Computed values

According to PBE, Fe substituting for Pb in PbSi3Ge4 in Amm2 (1 in 4) (remark: doubtful: the moment doesn't fit the electron count, so bands are partly filled on this k-mesh) has a total magnetic moment per cell of 2.963 Bohr magnetons and a largest atomic spin magnetic moment of 2.406 Bohr magnetons.

According to PBEsol, L12 PtAu3 in Pm-3m has a Drude plasma energy ħω_p averaged over directions of 6.890 eV and a direction-averaged ρλ of 9.534 10⁻¹⁶ Ω m².

According to PBE, a Ba-for-La substitution (BaLa) in CaCu5-type LaNi$_5$ in P6/mmm, hexagonal (with 25% barium) has a lattice parameter along the a axis of 5.042 Å, a lattice parameter c of 3.977 Å, an average bond length at the dopant site (18 nearest neighbors) of 3.142 Å and a change in average atomic volume of 1.432 %.

At the HSE06@PBE level, a sheet of AgInI4 in P2/m (3 layers) shows an E$_{vac}$ − E$_{VBM}$ of 6.3 eV.

At the PET-MAD-S 1.6+D3(BJ) (machine-learned potential) level, rhombohedral Sb2SSeTe in #160 shows a lowest Γ-point phonon frequency excluding acoustic modes (imaginary reported as negative) of 59.07 1/cm.

At the PBEsol level, a Ge-for-Ga substitution (GeGa) (site 3 of 3) in InGa$_3$Al$_3$P$_7$ in Cm, monoclinic (with 16.7% germanium) shows a lattice parameter along the a axis of 12.88 Å, a unit cell dimension b of 3.937 Å, a lattice parameter c of 11.64 Å, an average bond length at the dopant site (4 nearest neighbors) of 2.379 Å and a change in average atomic volume of 0.143 %.

According to r²SCAN, N substituting for O (next to 1 Ru) in KLaRuO4 in I4mm (under +3% of biaxial strain in the (001) plane, 25% N) has a density of states within about 0.4 eV of the Fermi energy of 0.792 states/eV per atom.

According to PBE, a F-for-O substitution (FO) in beta-TaNO (1 in every 8 substituted) has a calculated maximum bandgap in the neighbourhood of the Fermi energy of 1.910 eV and a calculated HOMO-LUMO energy gap ΔE$_{HL}$ of 0.000 eV. When undoped TaNO (P21/c) is measured, the band gap is 2.5 eV.

At the PBE level, a neutral Al vacancy (site 3 of 3) in GaAl5 in C2/m (36-atom cell) shows a density of states within about 0.4 eV of the Fermi energy of 0.397 states/eV per atom.

At the PBE level, Ni3Sn in P63/mmc (remark: doubtful) shows a density of states within about 0.2 eV of the Fermi energy of 0.579 states/eV per atom.

At the PET-OMAD-S (machine-learned potential) level, InTe in Fm$\bar{3}$m, cubic shows a mean atomic volume of 29 Å3/atom. Experiment gives it a volume of 29.22 Å³/atom (diffraction).

At the PBEsol level, a Sn-for-Al substitution (SnAl) in ordered CuGa$_{0.5}$Al$_{0.5}$O$_2$ in C2/m, monoclinic (+2.4% biaxial strain in the (10$\bar{1}$0) plane, 1/4 doping) shows a calculated maximum bandgap in the neighbourhood of the Fermi energy of 0.704 eV and a calculated HOMO-LUMO energy gap ΔE$_{HL}$ of 0.000 eV. In the lab, undoped CuGa0.5Al0.5O2 (alloy, R-3m) shows a band gap of 2.84 eV (optical absorption).

According to MS2, Ta (110) in Im$\bar{3}$m, cubic (13.9 Å slab) (remark: doubtful: it includes the strain energy of another functional's geometry) has a surface energy σ of 2.7 J/m². In experiments on Ta (Im-3m), the mean surface energy is 2.5 J/m² (solid at melting point).

According to r²SCAN, wurtzite BP (10$\bar{1}$0) (11.0 Å slab) has a CBM depth below vacuum of 4.4 eV.

According to PBEsol, TiMoCu$_2$ (100) in Pmn2$_1$, orthorhombic (8.8 Å slab) has a work function Φ of 4.6 eV.

According to LDA, ordered Cs$_{0.5}$K$_{0.5}$Cl in C2/m, monoclinic has a crystal density of 3.541 g cm⁻³, a nearest-neighbor distance averaged over all atoms of 3.332 Å, an average bond length from K to its 8 closest atoms of 3.332 Å and an average bond length from Cs to its 8 closest atoms of 3.332 Å.

At the PBE level, ordered Zn$_{0.25}$Cd$_{0.75}$S in P$\bar{4}$3m, cubic shows a lattice parameter along the a axis of 5.808 Å.

At the r2SCAN+rVV10 level, As substituting for Se (site 2 of 4) in MoSSe in P3m1 (1 in 12) shows a calculated HOMO-LUMO energy gap ΔE$_{HL}$ of 0.000 eV.

At the PBE+D3(BJ) level, InSbSeTe$_2$ in R3m, rhombohedral shows a lattice parameter along the a axis of 4.180 Å and a lattice parameter c of 28.72 Å.

At the PBEsol level, a neutral Zr-on-Hf antisite defect (ZrHf) in Hf$_6$ZrInN$_8$ in I4/mmm, tetragonal (calculated in a cell of 32 atoms) shows a density of states within about 0.4 eV of the Fermi energy of 0.302 states/eV per atom.

According to RPBE+D3, PbI$_2$ in P6$_3$mc, hexagonal has a calculated band gap E$_g$ of 2.3 eV. Experiment gives it a band gap of 2.56 eV (4-layer polytype, 4.2 K).

According to PET-MAD-S 1.6 (machine-learned potential), AlIn$_2$Ga$_3$P$_6$ in Cm, monoclinic has a bulk modulus of 72 GPa.

At the r²SCAN level, a (110)-oriented film of ScS (thickness ≈ 11 Å, Lu substituted for the outermost Sc) shows a density of states within about 0.2 eV of the Fermi energy of 0.505 states/eV per atom.

According to WC, the (11-20) surface of MgCdZn3Se5 in R3m (8.2 Å film) has an E$_{vac}$ − E$_{VBM}$ of 5.8 eV.

According to PBE, a Zn-for-Ga substitution (ZnGa) in hexagonal GaN (1 in every 18 substituted) (remark: doubtful) has a total magnetic moment per cell of 0.300 Bohr magnetons and a largest atomic spin magnetic moment of 0.042 Bohr magnetons.

At the SevenNet-0+D3(BJ) (machine-learned potential) level, ordered Mg$_{0.5}$Cd$_{0.5}$GeO$_3$ in R3, rhombohedral shows an E$_f$ of -1.9 eV/atom.

At the PBE+D3 level, ZnPO$_3$ in R3, rhombohedral shows an E$_f$ of -1.6 eV/atom.

According to PBEsol, neutral C at an interstitial site ($\mathrm{C_{i}}$) in ordered W$_{0.75}$Mo$_{0.25}$Si$_2$ in P2/m, monoclinic (calculated in a cell of 24 atoms) has a density of states within about 0.4 eV of the Fermi energy of 0.164 states/eV per atom.

According to PBEsol, a Te-for-Cl substitution (TeCl) in Cs$_2$AgYCl$_6$ in I4/mmm, tetragonal (1 in every 18 substituted) has a substitutional energy of 3.2 eV.

At the MS2 level, a S-for-N substitution (SN) in Ge$_3$N$_4$ in I$\bar{4}$3d, cubic (1 in every 16 substituted) shows a calculated maximum bandgap in the neighbourhood of the Fermi energy of 1.113 eV and a calculated HOMO-LUMO energy gap ΔE$_{HL}$ of 0.000 eV.

At the r²SCAN level, a neutral Te-on-Bi antisite defect (TeBi) in Bi$_2$O$_2$Te in I4/mmm, tetragonal (25-atom simulation cell, with respect to the elemental phases) shows a formation enthalpy of 2.1 eV.

At the WC level, pyrite-type NiP$_2$ (001) (5.4 Å slab) (remark: doubtful: it includes the strain energy of another functional's geometry) shows a surface energy σ of 1.3 J/m².